crystal  space group  system  functional  V/N [Å^3/atom]  measured
W<sub>2</sub>MoO<sub>9</sub>  P4/mmm, tetragonal  P = 7.5 GPa  DFT-PBE  14  -
delafossite ScCuO2  R-3m  -  DFT (r2SCAN)  13  volume = 12.75 Å³/atom (diffraction)
AuAlTeSe  Pmm2  at 6 GPa  PBE+D3(BJ)  21  -
PtNi<sub>4</sub>  C2/m, monoclinic  moments aligned ferromagnetically  DFT-PBEsol  11  -
elpasolite Cs2LiYCl6  Fm-3m  -  PET-OMat-S (machine-learned potential)  30  volume = 28.82 Å³/atom (diffraction)
ordered Ge<sub>0.5</sub>Si<sub>0.5</sub>O<sub>2</sub>  C2, monoclinic  (001) in-plane biaxial strain of -2%  DFT-PBEsol  15  -
AlTaN2O  C2/m  +1.6% biaxial strain in the (001) plane  SevenNet-l3i5 (machine-learned potential)  12  -
3R-WS2  R3m  -2.4% biaxial strain in the (0001) plane  GFN1-xTB (tight binding)  16  unstrained WS2 (R3m): volume = 17.74 Å³/atom (diffraction)
Sc<sub>3</sub>NiGe<sub>3</sub>  Pnma, orthorhombic  -  DFT-PBE  18  -
ε-Fe  -  P = 6 GPa  DFT-PBEsol  10  Fe (Im-3m) at ambient pressure: volume = 11.76 Å³/atom (298 K, diffraction)
K2NiF4-type Sr<sub>2</sub>SnO<sub>4</sub>  I4/mmm, tetragonal  -  MACE-MPA-0 (machine-learned potential)  15  -
CoPdGeSi  Pm, monoclinic  -  DFT-PBE  14  -
ordered Ga<sub>0.875</sub>Al<sub>0.125</sub>P  P3m1, trigonal  (0001) in-plane biaxial strain of -2%  DFT-PBEsol  19  -
B2 RuHf  Pm-3m  -  DFT-PBE  17  volume = 16.77 Å³/atom (diffraction)
Sr2CrReO6  Fm-3m  -1.2% biaxial strain in the (111) plane  SevenNet-0 (machine-learned potential)  12  -
La<sub>2</sub>CoNi<sub>2</sub>  Cmce, orthorhombic  -  DFT-PBE  19  -